With PBEsol, we obtain for K3AlGa2O6 (C2/m) a cell volume per atom of 11.7 A^3/atom. With r2SCAN+D3(BJ), we obtain for ordered Si0.75Ge0.25S (Cm) a cell volume per atom of 22.5 A^3/atom. With r²SCAN, we obtain for Ga2AlP2As (I-4m2) (at 2 GPa) a cell volume per atom of 20.7 A^3/atom. With r²SCAN, we obtain for Hf2CuNi3Al2 (P-4m2) a cell volume per atom of 14.0 A^3/atom. With r²SCAN, we obtain for MoCo2 (Immm) a cell volume per atom of 12.3 A^3/atom. Calculations on Rh4Ni (I4/m) (at 2.5 GPa) with r²SCAN yield a cell volume per atom of 13.0 A^3/atom. Calculations on Mg5CdO6 (P2/m) with r²SCAN yield a cell volume per atom of 10.0 A^3/atom. Calculations on YNi4Sn (Cmmm) with r2SCAN+rVV10 yield a cell volume per atom of 14.8 A^3/atom. With optB88-vdW, we obtain for Cd3PbS3Te (P3m1) a cell volume per atom of 31.3 A^3/atom. Calculations on elemental iron (Fm-3m) (7.5 GPa) with PET-OMAD-S (machine-learned potential) yield a cell volume per atom of 9.6 A^3/atom. Measurements on Fe (Fm-3m) at ambient pressure find a volume of 11.58 Å³/atom (diffraction). With SOGGA, we obtain for Cu2Al2TeSeS2 (P1) a cell volume per atom of 20.6 A^3/atom. Calculations on Sr2BeAs2 (Cmc2_1) with PBEsol yield a cell volume per atom of 25.7 A^3/atom. Calculations on BSi2As (I-42d) with SOGGA yield a cell volume per atom of 16.0 A^3/atom. With PBEsol, we obtain for RbCdP (P6_3/mmc) a cell volume per atom of 29.2 A^3/atom. Calculations on BaSrAuAs (F-43m) with r²SCAN yield a cell volume per atom of 29.8 A^3/atom. With AM05, we obtain for PtAg3 (Pm-3m) (+1% uniaxial strain along [111]) a cell volume per atom of 16.1 A^3/atom. Calculations on BaHfRuAs2 (I-4m2) with mBEEF yield a cell volume per atom of 22.9 A^3/atom. With LDA, we obtain for PbAtI (Cm) a cell volume per atom of 40.4 A^3/atom. With r²SCAN, we obtain for CsAgBr2 (P4/mmm) a cell volume per atom of 37.4 A^3/atom. Measurements on CsAgBr2 (Cmcm) find a volume of 33.86 Å³/atom (diffraction). Calculations on silver hexafluorotantalate (R-3m) with SevenNet-l3i5 (machine-learned potential) yield a cell volume per atom of 15.5 A^3/atom. Experimentally, AgTaF6 (P42/mcm) has a volume of 14.98 Å³/atom (diffraction). Calculations on B2 PdAl (Pm-3m) with MS-PBEl yield a cell volume per atom of 14.2 A^3/atom. Calculations on HfZrV2Ge2 (P4mm) with PET-OMat-S (machine-learned potential) yield a cell volume per atom of 16.8 A^3/atom. With N12, we obtain for chalcopyrite MgGeSb2 a cell volume per atom of 30.9 A^3/atom. Calculations on Ca2Mn3As2O2 (I-4m2) with SOGGA yield a cell volume per atom of 14.5 A^3/atom.